Computed values

Formula, Symmetry, System, Method, Result, observed
Eu6Os8Zn15, Fm-3m, -, PBE+U, unit cell dimension a 12.94 Å, -
MgZn7O8, Pm, -, GGA-PBEsol, "unit cell dimension a 5.575 Å; cell length b 3.230 Å; lattice constant c 10.69 Å; density 5.345 g/cm³; nearest-neighbor distance averaged over all atoms 1.971 Å; ∠(a, c) of the conventional cell 100.2 deg", -
CuCdMnF6, P-31c, -, PBE+U, unit cell dimension a 5.454 Å; lattice constant c 9.608 Å, -
OsRuAs4, P2/m, -0.75% axial strain in the [001] direction, GGA-PBE, unit cell dimension a 5.492 Å; cell length b 3.031 Å; lattice constant c 6.199 Å; density 9.511 g/cm³; nearest-neighbor distance averaged over all atoms 2.454 Å; minimum first-shell coordination distance d_min of As 2.451 Å, -
Ti2CN, P3m1, +2.4% uniaxial strain along [0001], GGA-PBE, unit cell dimension a 3.021 Å; lattice constant c 15.24 Å; density 5.035 g/cm³; nearest-neighbor distance averaged over all atoms 2.143 Å; minimum first-shell coordination distance d_min of Ti 2.131 Å; longest Ti–neighbour distance in the first coordination sphere 2.187 Å, -
face-centered cubic Pt, -, -, GGA-PBE, unit cell dimension a 3.968 Å; density 20.75 g/cm³; nearest-neighbor distance averaged over all atoms 2.805 Å; minimum first-shell coordination distance d_min of Pt 2.805 Å; longest Pt–neighbour distance in the first coordination sphere 2.805 Å, "a = 3.924 Å (fcc), density 21.4 g/cm³ (fcc, 293 K)"
Cr2PtSe2Te4, P3m1, -, rev-vdW-DF2, unit cell dimension a 3.847 Å; lattice constant c 16.68 Å; density 7.512 g/cm³; nearest-neighbor distance averaged over all atoms 2.622 Å, -
Mn2FeNi9, Cmmm, +2% isotropic strain within the (001) plane, GGA-PBEsol, unit cell dimension a 5.047 Å; cell length b 15.15 Å; lattice constant c 3.427 Å; density 8.794 g/cm³; nearest-neighbor distance averaged over all atoms 2.465 Å; minimum first-shell coordination distance d_min of Ni 2.459 Å, -